At the AM05 level, tetragonal lead titanate (-3.6% uniaxial strain along [100], other dimensions held) shows an E(ε) − E(0) of 14.24 meV per atom and a σ (uniaxial, tension positive) of -10.50 GPa.
According to DFT (LDA), Pb2SrS3 (space group P-3m1) has a lowest zone-center optical phonon frequency (negative if imaginary) of 49.75 cm⁻¹.
At the DFT-PBEsol level, tetragonal MnZn₃N (space group P4/mmm, No. 123) shows a theoretical E_gap of 0.00 eV.
At the BEEF-vdW level, trigonal CdZn₃S₃Te (space group P3m1, No. 156) shows an average volume per atom of 24.4 Å3/atom.
At the DFT-HSE06 level, tetragonal ZnBiO₂I (space group I4mm, No. 107) shows a lowest zone-center optical phonon frequency (negative if imaginary) of 44.58 cm⁻¹.
At the PET-OMat-S (machine-learned potential) level, alpha-zinc diphosphide (space group P4₃2₁2, No. 96) (-2.25% uniaxial strain along [001], other dimensions held) shows an E(ε) − E(0) of 3.779 meV per atom and a σ (uniaxial, tension positive) of -2.697 GPa.
According to DFT-r2SCAN, cubic Ba₂SrSc (space group F4̄3m, No. 216) has a formation energy from the elements of 0.29 eV per atom.
At the GFN1-xTB (tight binding) level, tetragonal Ga₄PAs₂Sb (space group I4̄, No. 82) shows a Voigt–Reuss–Hill shear modulus of 29.46 GPa, a Young's modulus (Voigt–Reuss–Hill average) of 75.85 GPa, a second-order elastic constant C11 of 86.96 GPa, a second-order elastic constant C12 of 45.90 GPa, a second-order elastic constant C13 of 45.87 GPa and a second-order elastic constant C33 of 86.00 GPa.
According to rVV10, Zr2PbGeS6Se2 (space group Cm) (at 3 GPa) (remark: without LO-TO splitting) has a top zone-centre optical mode of 494 cm⁻¹.
According to DFT-HSE06, orthorhombic YScAg₄ (space group Cmmm, No. 65) has a DOS near EF (about ±0.2 eV) of 0.333 states/eV per atom.
According to rVV10, POFCl2 (space group P21/c) (at 4 GPa) has a lowest zone-center optical phonon frequency (negative if imaginary) of 51.10 cm⁻¹.
According to DFT-HSE06, tetragonal Lu₂AuO₂ (space group I4/mmm, No. 139) has a theoretical E_gap of 0.00 eV.
According to AM05, tetragonal Mo₃B₂ (space group P4/mbm, No. 127) has a DOS near EF (about ±0.2 eV) of 0.482 states/eV per atom.
According to DFT-HSE06, orthorhombic V₅Al (space group Cmmm, No. 65) (at 10 GPa) has a lowest zone-center optical phonon frequency (negative if imaginary) of 168.2 cm⁻¹.
At the PET-MAD-S 1.6 (machine-learned potential) level, monoclinic RuGe₂ (space group C2/m, No. 12) (+0.5% uniaxial strain along [100]) shows an average volume per atom of 15.6 Å3/atom.
In the lab, Se (P3121) shows a volume of 27.26 Å³/atom (diffraction). According to MACE-MPA-0+D3(BJ) (machine-learned potential), trigonal selenium (space group P3₁21, No. 152) has an average volume per atom of 28.7 Å3/atom.
According to r2SCAN+rVV10, cubic TiIrCuAl (space group F4̄3m, No. 216) has a formation energy from the elements of -0.71 eV per atom.
According to optB88-vdW, orthorhombic WAlS₄ (space group Cmmm, No. 65) (+3.6% shear strain between [100] and [001]) has a DOS near EF (about ±0.2 eV) of 0.602 states/eV per atom, an E(ε) − E(0) of 4.800 meV per atom and a shearing stress of 2.200 GPa.
According to DFT-r2SCAN, rhombohedral Cd₅SSe₃Te (space group R3m, No. 160) (at 8 GPa) has an average volume per atom of 26.0 Å3/atom.
According to DFT-r2SCAN, Hg2SiGePAs3 (space group P1) (remark: without LO-TO splitting) has a top zone-centre optical mode of 431 cm⁻¹.
According to r2SCAN+D3(BJ)-ATM, monoclinic KRbTiF₄Cl₂ (space group Cm, No. 8) has a frequency of the highest optical mode at Γ in the computed cell of 599.3 cm⁻¹.
According to DFT-HSE06, Sr2MgZn (space group P4/mmm) (remark: without LO-TO splitting) has a top zone-centre optical mode of 158 cm⁻¹.
At the DFT-r2SCAN level, rhombohedral potassium thioantimonite (space group R3m, No. 160) shows an average volume per atom of 30.7 Å3/atom.
At the AM05 level, Ti2NbAu (space group Fm-3m) shows a theoretical E_gap of 0.00 eV.